Calculated properties

We ran PET-OMat-S (machine-learned potential) on CoNiB (Fmmm) and found that its mean atomic volume is 8.6 Å³/atom.
We ran r2SCAN on BaS2Te (#113) and found that its mean atomic volume is 27.6 Å³/atom.
When α-Zr (P63/mmc) is calculated with PBE, the mean atomic volume is 23.4 Å³/atom. Measurements on it find a volume of 23.28 Å³/atom (diffraction).
When C3HfN5Zr7 (#8) is calculated with PBEsol, the mean atomic volume is 12.1 Å³/atom.
We ran r2SCAN on Br6CdCs2Pb (#123) and found that its mean atomic volume is 37.8 Å³/atom.
We ran PBEsol on BiInNi6SbSn (#25) and found that its mean atomic volume is 15.5 Å³/atom.
When NTa (#109) is calculated with PET-OMAD-S (machine-learned potential), the mean atomic volume is 10.7 Å³/atom. Measurements on NTa (P6/mmm) find a volume of 11.28 Å³/atom (diffraction).
We ran MACE-MPA-0+D3(BJ) (machine-learned potential) on Bi2Se3Te3Y2 (#8) and found that its mean atomic volume is 30.7 Å³/atom.
When LuNiP (#216) is calculated with PET-OMat-S+D3(BJ) (machine-learned potential), the mean atomic volume is 16.0 Å³/atom.
We ran r2SCAN+D3(BJ) on Bi2OS2 (#129) and found that its mean atomic volume is 21.7 Å³/atom.
When InGaAsP (I212121) is calculated with PBEsol, the mean atomic volume is 23.9 Å³/atom.
We ran PET-OMat-S (machine-learned potential) on CuP4Sn2Tl (#5) and found that its mean atomic volume is 24.5 Å³/atom.